Calculated properties

## BaSr2Ag4 (space group No. 71)
DFT-LDA results
mean density of states in a window of roughly ±0.2 eV centred on EF: 0.484 states/eV per atom

## CaScZn2Ge2 (space group No. 164)
DFT (PBEsol) results
formation energy from the elements: -0.55 eV/atom

## Nb5Se3S (space group No. 8)
DFT (PBEsol) results
formation energy from the elements: -0.83 eV/atom

## wurtz-stannite MgCu2SiS4, (100) plane strained biaxially by -0.75%
HSE06 hybrid DFT results
lattice parameter a: 7.613 Å
cell length b: 6.416 Å
c-axis lattice parameter: 6.148 Å
density: 3.403 g/cm³
mean distance to the closest neighbouring atom: 2.211 Å
minimum first-shell distance around Mg: 2.425 Å
experiment: MgCu2SiS4 (Pmn21): a = 7.563, b = 6.448, c = 6.179 Å (single crystal, single-crystal X-ray diffraction, on the paper's own axes); unstrained MgCu2SiS4 (orthorhombic, Pmn21): density = 3.392 g/cm³ (from X-ray cell)

## Cu2CdSnSTe3 (space group No. 8)
r2SCAN meta-GGA results
cell volume per atom: 27.8 Å³ per atom

## Kr (space group No. 225)
rVV10 results
cell volume per atom: 41.9 Å³ per atom

## Mo3Se3S2Te (space group No. 8)
r²SCAN+D3(BJ) results
effective mass of electrons: 0.76 m_0

## W3Si2 (space group No. 127)
r2SCAN meta-GGA results
density: 14.14 g/cm³
mean distance to the closest neighbouring atom: 2.509 Å
lattice parameter a: 6.559 Å
c-axis lattice parameter: 3.317 Å
W-site bond distance averaged over the first neighbor shell: 2.548 Å

## Hg3Zn3S4Se2 (space group No. 156)
HSE06 hybrid DFT results
cell volume per atom: 24.0 Å³ per atom

## Ca2TeSe2 (space group No. 139), in the unit cell of Ba2TeSe2
DFT (PBEsol) results
calculated E_gap: 0.45 eV

## LuMnOTe2 (space group No. 12)
PET-OMat-S (machine-learned potential) results
GH: 18.40 GPa
polycrystalline Young's modulus (Hill): 49.37 GPa
Hill-averaged Poisson ratio: 0.341
longitudinal wave velocity of the polycrystalline aggregate: 3.163 km s⁻¹
aggregate shear-wave velocity VS: 1.553 km s⁻¹
Debye temperature (elastic): 185.8 K

## RbZn2Br5 (space group No. 5)
SOGGA results
remark: doubtful
harmonic average of the effective mass of holes over crystal directions: 1.254 m_0

## In3AsS3 (space group P21/m)
PET-MAD-S 1.6 (machine-learned potential) results
compression modulus: 56 GPa

## antifluorite K2ReCl6 (space group Fm-3m), +3% uniaxial strain along [001]
TASK results
remark: not the ground state
magnetization M: 0.33 μ_B/atom

## MnTiCl6 (space group No. 148), +3.38% shear deformation between [11-20] and [0001]
r2SCAN meta-GGA results
maximum local spin moment: 4.475 μ_B
energy relative to the unstrained structure: 2.135 meV atom⁻¹
shear stress τ: 0.888 GPa

## ZrPtGe2 (space group P4/nmm)
r2SCAN meta-GGA results
mean density of states in a window of roughly ±0.2 eV centred on EF: 0.490 states/eV per atom